Computed values

TlCl (Pm-3m)
functional: RPBE
highest Γ phonon frequency (with NAC): 134 cm^-1
ωLO(Γ): 134 cm^-1
observed: zone-centre LO phonon 158 cm⁻¹ (infrared reflectivity oscillator fit)

monoclinic lithium metazirconate
functional: DFT-PBE
computed bandgap: 3.93 eV
observed: smallest direct gap 5.5 eV (powder, UV-vis diffuse reflectance)

pyrite-type manganese ditelluride
functional: DFT (r2SCAN)
remark: in its own antiferromagnetic order
total magnetic moment per atom: 0.00 μ_B/atom

hexagonal close-packed magnesium metal
functional: OFR2
cell volume per atom: 22.0 Å³/atom
observed: volume 23.79 Å³/atom (diffraction)

α-Sm (R-3m)
functional: DFT-PBEsol
longitudinal sound speed cl: 3.03 km s⁻¹
transverse speed of sound: 1.76 km s⁻¹
ΘD: 183 K
observed: longitudinal speed of sound 2.89 km/s, transverse speed of sound 1.618 km/s (293 K), Debye temperature 166 K (rhombohedral, low-temperature value)

tetraindium triselenide (Pnnm)
functional: LAK
heat of formation: -0.64 eV/atom

cubic rubidium hexabromotellurate(IV)
functional: r²SCAN+D3
heat of formation: -1.20 eV/atom

Pt2B (P63/mmc)
functional: PET-OMATPES (a learned potential that was trained on r²SCAN), at its own relaxed structure and not DFT's
cell volume per atom: 12.8 Å³/atom

melilite-type Sr2CdGe2OS6
functional: RPBE
unit cell dimension a: 9.897 Å
c lattice constant: 6.394 Å
observed: a = 9.592 Å (tetragonal)

KI (Fm-3m)
functional: LAK
K0: 15 GPa
observed: bulk modulus 12.2 GPa

Na3Li(SO4)2·6H2O (R3c)
functional: B3LYP
unit cell dimension a: 8.515 Å
c lattice constant: 30.492 Å
observed: a = 8.44, c = 30.19 Å

Na2Zn3(SeO3)4 (C2/c)
functional: r²SCAN+rVV10
unit cell dimension a: 11.915 Å
lattice constant b: 6.690 Å
c lattice constant: 14.428 Å
angle between the a and c axes: 90.45 °

YAu3 (Pmmn)
functional: DFT (r2SCAN)
unit cell dimension a: 5.021 Å
lattice constant b: 6.200 Å
c lattice constant: 5.103 Å

orthorhombic ZnSiN2 (Pna21)
functional: r²SCAN+D4
cell volume per atom: 10.2 Å³/atom

RbSn2Br5 (I4/mcm)
functional: PBE0
computed bandgap: 3.82 eV
observed: band gap 3.08 eV (powder, diffuse reflectance)

spinel trinickel tetrasulfide
functional: PBE0
total magnetic moment per atom: 0.00 μ_B/atom